First-principles data

| Formula | Space group | System | Functional | Remark | Result | experimental value |
|---|---|---|---|---|---|---|
| monoclinic BaO₁₁Ti₅ | P2₁/c, #14 | - | HSE06+D3 | of the electrons alone, at long wavelengths | optical refractive index 2.22; optical anisotropy Δn 0.0624 | - |
| tetragonal Ba₂GdNbO₆ | I4/m, #87 | - | RPBE | of the electrons alone, at long wavelengths | optical refractive index 2.22; optical anisotropy Δn 0.0196 | - |
| trigonal Mn₄Nb₂O₉ | P3̄c1, #165 | - | hybrid DFT (HSE06) | of the electrons alone, at long wavelengths | optical refractive index 2.14; optical anisotropy Δn 0.0753 | - |
| aragonite CCaO₃ | Pnma, #62 | geometry optimized with r2SCAN | r2SCAN with independent particles and G0W0's gap, at 589 nm | - | optical refractive index 1.61; optical anisotropy Δn 0.156 | refractive index = 1.63 (aragonite, at 589 nm, mean of principal indices), size of the birefringence = 0.155 (aragonite, at 589 nm) |
| X2-Y2SiO5 | C2/c | - | DFT (r2SCAN) | of the electrons alone, at long wavelengths | optical refractive index 1.81; optical anisotropy Δn 0.0278 | refractive index = 1.8 (monoclinic C, single crystal) |
| orthorhombic NdO₃Sc | Pnma, #62 | - | RPBE | of the electrons alone, at long wavelengths | optical refractive index 2.20; optical anisotropy Δn 0.0627 | NdO3Sc (Pnma): refractive index = 2.15 (film, ellipsometry at 400 nm) |
| Ba3NiTa2O9 | P-3m1 | - | revPBE+D3 | of the electrons alone, at long wavelengths | optical refractive index 2.31; optical anisotropy Δn 0.00724 | - |
| rocksalt AgBr | Fm3̄m, #225 | - | DFT (r2SCAN) | of the electrons alone, at long wavelengths | optical refractive index 2.28 | refractive index = 2.252 (bromargyrite, at 589 nm) |
| fergusonite NbO₄Sm | - | - | DFT-PBEsol | of the electrons alone, at long wavelengths | optical refractive index 2.22; optical anisotropy Δn 0.127 | - |
| corundum-type Mg₄Nb₂O₉ | - | r2SCAN-D4 optimized structure | DFT (r2SCAN) | of the electrons alone, at long wavelengths | optical refractive index 1.95; optical anisotropy Δn 0.0202 | - |
| perovskite RbMnF3 | Pm-3m | on the r2SCAN+U structure | DFT-PBEsol | on the structure from r²SCAN+U, of the electrons alone, at long wavelengths | optical refractive index 1.66; optical anisotropy Δn 0.000 | refractive index = 1.483 |
| wolframite-type O₄WZn | - | geometry optimized with r2SCAN | r2SCAN with independent particles and HSE06's gap, at long wavelengths | - | optical refractive index 2.22; optical anisotropy Δn 0.137 | refractive index = 2.2 |
| tarapacaite (CrK₂O₄) | - | - | HSE06+D3 | of the electrons alone, at long wavelengths | optical refractive index 1.63; optical anisotropy Δn 0.0179 | refractive index = 1.722 (tarapacaite, α, orthorhombic, single crystal, at 589 nm) |
| CsCl-type ClTl | - | - | revPBE | of the electrons alone, at long wavelengths | optical refractive index 2.14; optical anisotropy Δn 0.000 | refractive index = 2.247 (cubic, at 589 nm) |
| inverse perovskite BaF₃Li | - | geometry optimized with r2SCAN | r2SCAN with independent particles and G0W0's gap, at 589 nm | - | optical refractive index 1.51; optical anisotropy Δn 0.000 | refractive index = 1.544 (at 632.8 nm) |
| rutile O₂Sn | - | - | HSE06+D3 | of the electrons alone, at long wavelengths | optical refractive index 1.96; optical anisotropy Δn 0.0923 | refractive index = 1.997 (at 589 nm), size of the birefringence = 0.1 (cassiterite, single crystal, at 589 nm, natural mineral) |
| bromellite (BeO) | - | geometry optimized with r2SCAN | r2SCAN with independent particles and HSE06's gap, at 589 nm | - | optical refractive index 1.69; optical anisotropy Δn 0.0135 | refractive index = 1.72 (hexagonal, at 589 nm), size of the birefringence = 0.015 (bromellite, at 589 nm) |
| PbF2 | Fm-3m | on the r2SCAN structure | hybrid DFT (HSE06) | on the structure from r²SCAN, of the electrons alone, at long wavelengths | optical refractive index 1.74; optical anisotropy Δn 0.000 | refractive index = 1.818 (cubic, single crystal, at 400 nm) |
| CdCl2-type Cl₂Fe | - | r2SCAN-D4 optimized structure | hybrid DFT (HSE06) | on the structure from r²SCAN+D4, of the electrons alone, at long wavelengths | optical refractive index 1.83; optical anisotropy Δn 0.197 | refractive index = 1.567 (at 589 nm, 298 K) |
| double perovskite AlCa₂NbO₆ | - | - | B3LYP | of the electrons alone, at long wavelengths | optical refractive index 2.00; optical anisotropy Δn 0.0144 | - |
| rock-salt LiBr | Fm-3m | on the r2SCAN+D4 structure | DFT (r2SCAN) | of the electrons alone, at long wavelengths | optical refractive index 1.80; optical anisotropy Δn 0.000 | refractive index = 1.784 (NaCl type, at 589 nm, 291 K) |
| stolzite (O₄PbW) | - | - | HSEsol | of the electrons alone, at long wavelengths | optical refractive index 2.11; optical anisotropy Δn 0.0575 | refractive index = 2.2 (at emission maximum, 420-425 nm), size of the birefringence = 0.08 (stolzite, at 589 nm) |
| orthorhombic YFeO3 | Pnma | on the r2SCAN+U structure | hybrid DFT (HSE06) | on the structure from r²SCAN+U, of the electrons alone, at long wavelengths | optical refractive index 2.23; optical anisotropy Δn 0.0512 | size of the birefringence = 0.034 (single crystal, n_a - n_b, light along c, wavelengths 1100-1800 nm; later compensator data somewhat smaller, polarization rotation spectrum) |
| CoBr2 | P-3m1 | on the r2SCAN+D3 structure | hybrid DFT (HSE06) | on the structure from r²SCAN+D3, of the electrons alone, at long wavelengths | optical refractive index 2.02; optical anisotropy Δn 0.214 | - |